How well do first-principles methods describe Pb2O(CO3) (P212121)?

Formation energy. Calculations give -1.475 eV/atom with r2SCAN+rVV10 and -1.441 eV/atom with r²SCAN. In the lab it is -920.5 kJ/mol, or -1.363 eV/atom (formation enthalpy, 298 K).

Volume. Calculations give 15.14 Å³/atom with r2SCAN+rVV10 and 16.09 Å³/atom with r²SCAN. Measurements give 15.43 Å³/atom (diffraction).